{"formula": "half-Heusler TaRuSb", "xc": "r2SCAN with spin-orbit coupling", "r2SCAN overall share of conduction-band-edge spins along a single axis [%]": 33, "valley splitting Δ_v of the valence band edge at the r²SCAN level [meV]": 0.000}
{"formula": "MgS2O7", "sg": "P2_1, monoclinic", "xc": "DFT-PBE", "calculated band-gap energy [eV]": 5.48}
{"formula": "FeBr3", "sg": "R-3c, rhombohedral", "xc": "r2SCAN+rVV10", "heat of formation [eV atom⁻¹]": -0.61, "measured": "FeBr3 (R-3): formation enthalpy = -268.2 kJ/mol, or -0.6949 eV/atom (298 K)"}
{"formula": "Ca7Ni4Sn13", "sg": "P4/m, tetragonal", "xc": "DFT-r2SCAN", "heat of formation [eV atom⁻¹]": -0.52}
{"formula": "Eu4Cu2S5", "sg": "P-3m1", "xc": "DFT-PBE", "maximum local magnetic moment [Bohr magnetons]": 6.72, "magnetic polarization J [T]": 1.36, "spin polarization ratio at the Fermi energy (absolute value) [%]": 78, "min(E_non-FM) − E_FM [meV per magnetic atom]": 1}
{"formula": "orpiment (As2S3)", "xc": "r2SCAN+D4", "calculated difference between the minimum direct gap and the fundamental band gap of the freestanding monolayer [eV]": 0.17, "depth of the highest occupied state below the vacuum level in an isolated layer [eV]": 6.16, "ΔE_vac across an isolated layer [eV]": 0.00, "calculated ΔE_g (free-standing 1L − bulk) [eV]": 0.43, "net sheet magnetisation of a free-standing layer [μB per nm²]": 0}
{"formula": "In3GaBr4", "sg": "Pmm2", "xc": "r2SCAN+rVV10", "heat of formation [eV atom⁻¹]": -0.68}
{"formula": "Bi4OSe2", "sg": "R-3m, rhombohedral", "xc": "r2SCAN+rVV10", "cell volume per atom [Å^3/atom]": 27.3}
{"formula": "RbAlS2", "sg": "C2/c, monoclinic", "xc": "HSEsol", "cell volume per atom [Å^3/atom]": 27.8}
{"formula": "KCdAu3(CN)6", "sg": "P312, trigonal", "xc": "DFT-r2SCAN", "magnetization M [μB per atom]": 0.00}
{"formula": "Sb2O5", "sg": "C2/c, monoclinic", "xc": "diffusion Monte Carlo on cohesion (with LDA's fixed nodes, against r2SCAN)", "change in cohesive energy on going from DFT to diffusion QMC [eV atom⁻¹]": 0.11}
{"formula": "BaMnP2", "sg": "P2_1/m, monoclinic", "xc": "DFT-r2SCAN", "density [g/cm3]": 4.52, "formation energy with respect to competing phases [meV per atom]": 89, "cohesive energy E_c [eV atom⁻¹]": 3.95, "density of states at the Fermi level [per eV per atom]": 0.07}
{"formula": "NbI3Br", "sg": "C2, monoclinic", "xc": "DFT-HSE06", "calculated direct gap E_g^dir [eV]": 1.37}
{"formula": "CeRuTe", "sg": "F-43m, cubic", "xc": "DFT-r2SCAN", "density [g/cm3]": 8.64, "formation energy with respect to competing phases [meV per atom]": 338, "cohesive energy E_c [eV atom⁻¹]": 4.99}
{"formula": "RbBiClF6", "sg": "P-1", "xc": "DFT-HSE06", "calculated band-gap energy [eV]": 2.04}
{"formula": "CsVF3", "sg": "P63/mmc", "xc": "PBE+U", "density [g/cm3]": 4.03}
{"formula": "SbSeI", "sg": "Pnma", "xc": "DFT-HSE06", "calculated band-gap energy [eV]": 1.99, "measured": "band gap = 1.61 eV (SbSI type)"}
{"formula": "TaBe4C3", "sg": "R-3m", "xc": "r2SCAN+rVV10", "cell volume per atom [Å^3/atom]": 7.8}
{"formula": "ilmenite-type NaMnCl3", "xc": "r2SCAN+U+rVV10", "density [g/cm3]": 2.68, "formation energy with respect to competing phases [meV per atom]": 4, "measured": "density = 2.62 g/cm³ (ilmenite type, 293 K, immersion in toluene)"}
{"formula": "Ba3Zn2Ga3Si", "sg": "P-6m2, hexagonal", "xc": "DFT-r2SCAN", "magnetization M [μB per atom]": 0.00}
{"formula": "K2Be2MnS4", "sg": "I222, orthorhombic", "xc": "DFT-r2SCAN", "maximum local magnetic moment [Bohr magnetons]": 3.93, "magnetic polarization J [T]": 0.00, "min(E_non-FM) − E_FM [meV per magnetic atom]": -408}
{"formula": "Sr3La2I12", "sg": "P6/m", "xc": "DFT-HSE06", "calculated band-gap energy [eV]": 3.55}
{"formula": "CsFeF3", "sg": "C2/c, monoclinic", "xc": "r2SCAN+U", "cell volume per atom [Å^3/atom]": 18.4, "measured": "CsFeF3 (P63/mmc): volume = 16.31 Å³/atom (diffraction)"}
{"formula": "LuMn6Ge4Si2", "sg": "P6/mmm, hexagonal", "xc": "DFT-PBEsol", "cell volume per atom [Å^3/atom]": 13.3}
{"formula": "ScRu2Ga", "sg": "Fm-3m, cubic", "xc": "DFT-PBE", "cell volume per atom [Å^3/atom]": 15.1}
{"formula": "scheelite-type RbReO4", "xc": "DFT-r2SCAN", "magnetization M [μB per atom]": 0.00}
{"formula": "Ca4SbPO", "sg": "I4mm, tetragonal", "xc": "DFT-r2SCAN", "calculated band-gap energy [eV]": 1.52}
{"formula": "hexagonal FeInO3", "sg": "P6_3/mmc, hexagonal", "xc": "r2SCAN+U", "calculated band-gap energy [eV]": 2.02}
{"formula": "LaAu2Sn", "sg": "P6_3/mmc, hexagonal", "xc": "DFT-r2SCAN", "bulk modulus B_0 [GPa]": 85}
{"formula": "YTiGe", "sg": "I4/mmm", "xc": "DFT-PBE", "cell volume per atom [Å^3/atom]": 21.2, "measured": "volume = 20.85 Å³/atom (diffraction)"}
{"formula": "antiperovskite Sm3SnC", "xc": "the free ion's multiplets", "300 K effective moment of the f-block ion in the free-ion limit [Bohr magnetons]": 1.6}
{"formula": "TiFe3Co4", "sg": "Im-3m", "xc": "DFT-r2SCAN", "magnetization M [μB per atom]": 1.83}